Crystal	Space group	Case	experimental value	Functional	Result
Hf2Ba2P3I3	P-6m2, #187	-	-	GGA-PBE	DOS near E_F (about ±0.2 eV) 0.235 states/eV per atom
wurtzite CdTe	P6_3mc, #186	-	CdTe (wurtzite, P63mc): band gap 1.53 eV (nanostructure, micro-photoluminescence)	GW (G₀W₀@PBE)	theoretical minimum direct energy gap 1.298 eV
PbGe3	P6_3mc, #186	using the SnGe3 cell parameters	-	GGA-PBEsol	DOS near E_F (about ±0.2 eV) 0.174 states/eV per atom
AlGaB3N5	R3m, #160	-	-	GGA-PBEsol	V/N 7.8 Å^3/atom
Y3CF5	P-62m, #189	at 6 gigapascals	-	GW (G₀W₀@PBE)	theoretical bandgap energy 1.88 eV
BiCuTe2	R-3m, #166	at 6 gigapascals	-	PET-OMAD-S (machine-learned potential)	V/N 23.6 Å^3/atom
Pb2SbTaO6	Amm2, #38	-	-	GGA-PBE	m_e* 0.77 m_e
TiHfSr2O6	P4/mmm, #123	at 20 gigapascals	-	GGA-PBE	volume change -9.368 %